DFT results

According to GFN1-xTB (tight binding), Al5NP4 [R3m] (remark: without LO-TO splitting) has a maximum zone-center phonon frequency (no LO-TO splitting) of 516 cm^-1.
According to LDA (VWN), WC-type HfS [P-6m2] has a DOS within ~0.2 eV of EF of 0.073 states/eV per atom.
According to HSE06, rutile-type zirconia (at 2 GPa) has a computed band gap Eg of 5.19 eV. Experiment gives ZrO2 (phase not stated) at ambient pressure a band gap of 5.8 eV.
At the r2SCAN+SOC level, tetragonal Ga₂PdLaSi [No. 107] shows a heat of formation of -0.80 eV atom⁻¹.
According to r2SCAN, orthorhombic NiNbTi₂ [No. 65] has a volume of 15.3 Å³/atom.
At the PBEsol level, tetragonal AlCoTi [No. 107] shows a C13 of 127.5 GPa, a C33 of 195.9 GPa, a C44 of 99.04 GPa, an intraband plasma frequency ωp (isotropic average) of 3.462 eV, an ab-plane unscreened plasma frequency of 3.319 eV and a Drude ħω_p (c-axis component) of 3.733 eV.
According to r2SCAN0, chalcopyrite magnesium silicon nitride [No. 122] (at 20 GPa) has a computed Eg (direct) of 6.079 eV. When MgSiN2 (Pna21) is measured, the smallest direct gap is 6.35 eV (film, optical transmittance).
According to HSE06, orthorhombic Ti₃N₄ (titanium(IV) nitride) [No. 62] has a volume of 9.8 Å³/atom.
According to r2SCAN, tetragonal Cd₄BeTe₅ [No. 82] has a volume of 32.2 Å³/atom.
At the PBEsol level, L12 CoNi₃ shows a DOS within ~0.2 eV of EF of 1.522 states/eV per atom, a mean Fermi speed of 2.323 10⁵ m/s, a spin polarisation in the vicinity of the Fermi level of -79.71 % and a maximum spin magnetic moment on a single atom of 1.675 Bohr magnetons. As measured, CoNi3 (Fm-3m) has an ordered moment of 1.9 μB (for Co, neutron diffraction).
At the SevenNet-l3i5 (machine-learned potential) level, trigonal Cd₃Hg₂MgS₃Te₃ [No. 157] shows a volume of 30.8 Å³/atom.
According to r2SCAN, Pt2Ni3 [R-3m] (remark: without LO-TO splitting) has a maximum zone-center phonon frequency (no LO-TO splitting) of 272 cm^-1.